DFT results

Crystal; Space group; System; Functional; Remark; Maximum zone-center phonon frequency (no LO-TO splitting) [cm^-1]; measured
PtSeTe; C2/m; strained +2.25% in shear between [010] and [001]; r2SCAN+D3(BJ); without LO-TO splitting; 214; -
AuCa₂Ga₃; Cm; uniaxial [001] strain of -1.6%; MACE-MPA-0 (machine-learned potential); without LO-TO splitting; 176; -
α-antimony telluride; -; uniaxial [11̄00] strain of -0.8%; MACE-MPA-0+D3(BJ) (machine-learned potential); without LO-TO splitting; 175; unstrained Sb2Te3 (rhombohedral layered tetradymite type, R-3m): highest zone-centre phonon 165.3 cm⁻¹ (single crystal, 300 K, Raman spectroscopy)
6H-silicon carbide; -; -; HSE06; without LO-TO splitting; 970; SiC (3-layer polytype, F-43m): highest zone-centre phonon 795 cm⁻¹ (Raman)
BaInPtSn₂; Imm2; -; r²SCAN; without LO-TO splitting; 171; -
CuIrPt₂; Pmmm; -; SevenNet-0 (machine-learned potential); "doubtful: it relaxed to a cell whose proportions differ from the given one's by over 8%; without LO-TO splitting"; 174; -
V2In; I4/mmm; -; PET-MAD-S 1.6 (machine-learned potential); without LO-TO splitting; 324; -
titanium; P6/mmm; uniaxial [0001] strain of +1.5%; MEAM (force field); without LO-TO splitting; 255; -
Cd3Zn3S2Te4; Cm; +1.5% biaxial strain in the (001) plane; Stillinger-Weber (force field); without LO-TO splitting; 393; -
GeSe₆Sn₂; C2/m; -; rVV10; without LO-TO splitting; 228; -
CaCl₄CsRb; I4mm; -2.4% biaxial strain parallel to (001); r²SCAN; without LO-TO splitting; 339; -
Mg₂MoO₈Sc₂W; C2/m; uniaxial [010] strain of +0.75%; PBEsol; "not the ground state; without LO-TO splitting"; 661; -
F₂O₆P₂Ti; P3̄; -; LDA; without LO-TO splitting; 1112; -
CaMg2Pd3; P4/mmm; on the lattice of CaMg2Ag3; r²SCAN; without LO-TO splitting; 233; -
In5NP2As2; R3m; at 3 GPa; PBEsol; without LO-TO splitting; 511; -
Mg2HfS3O; Cm; -; HSE06; without LO-TO splitting; 546; -
Sr2AgP; R-3m; -; PBEsol; without LO-TO splitting; 213; -
Pb₅SSe₃Te; I4mm; uniaxial [001] strain of -2.25%; PBEsol; without LO-TO splitting; 198; -
AlIn₂Y₃; P4/mmm; -; HSE06; without LO-TO splitting; 237; -
Ge₄P₄Ru; P1; -1.5% biaxial strain parallel to (001); PBEsol; without LO-TO splitting; 425; -
wurtzite indium phosphide; -; -1.6% biaxial strain parallel to (112̄0); PBEsol; without LO-TO splitting; 338; unstrained InP (zincblende, F-43m): highest zone-centre phonon 308.2 cm⁻¹ (4.2 K, quoted from earlier work)
AgSn₅; Cmmm; -; r²SCAN; without LO-TO splitting; 98; -
CsRbTe; P4/nmm; +3% biaxial strain parallel to (001); PBEsol+D3(BJ)-ATM; without LO-TO splitting; 87; -
L12 Pd₃V; -; -; PBEsol; "not the ground state; without LO-TO splitting"; 222; -
EuGe₂Ir; R3̄m; -; HSE12s; "doubtful: it relaxed to a cell whose proportions differ from the given one's by over 8%; without LO-TO splitting"; 206; -
As₄B₃In; R3m; at a pressure of 10 GPa; PBEsol; without LO-TO splitting; 738; -
WSe3; Pm-3m; +2.4% biaxial strain in the (001) plane; SOGGA11; "doubtful: the k-mesh, or the interpolation on it, may be too coarse; without LO-TO splitting"; 227; -
La₃STe₂; P3̄m1; -; PBEsol; without LO-TO splitting; 255; -
As₂Cr₃O₂Sr₂; I4̄m2; at a pressure of 4 GPa; r²SCAN; without LO-TO splitting; 484; -
PbV₂; I4/mmm; with the lattice vectors of Ta₂Pb; LDA; without LO-TO splitting; 190; -
AlAs₃Ga₄N₂; C2; at a pressure of 4 GPa; PBEsol; without LO-TO splitting; 621; -
Pb₆PdPtSr₂; Amm2; with the lattice vectors of Sr₂PdPtSn₆; PET-OMAD-S (machine-learned potential); without LO-TO splitting; 215; -